Benchmark for Li6NBr3 (Fm-3m)

### Volume
| source | value | notes |
|---|---|---|
| DFT (r2SCAN) | 17.99 Å³/atom | calculated |
| PBE+D4 | 17.64 Å³/atom | calculated |
| DFT (PBEsol) | 17.5 Å³/atom | calculated |
| rSCAN | 17.92 Å³/atom | calculated |
| SevenNet-l3i5+D3(BJ) (machine-learned potential) | 16.9 Å³/atom | calculated |
| r2SCAN+D4 | 17.76 Å³/atom | calculated |
| r2SCAN+rVV10 | 17.66 Å³/atom | calculated |
| PET-OMat-S (machine-learned potential) | 18.23 Å³/atom | calculated |
| hybrid DFT (HSE06) | 17.93 Å³/atom | calculated |
| SevenNet-0 (machine-learned potential) | 18.66 Å³/atom | calculated |
| DFT (LDA) | 16.55 Å³/atom | calculated |
| DFT (PBE) | 18.28 Å³/atom | calculated |
| experiment | 17.59 Å³/atom | diffraction |

### Lattice constant a
| source | value | notes |
|---|---|---|
| DFT (PBEsol) | 8.879 Å | calculated |
| DFT (PBE) | 9.007 Å | calculated |
| experiment | 8.895 Å | diffraction |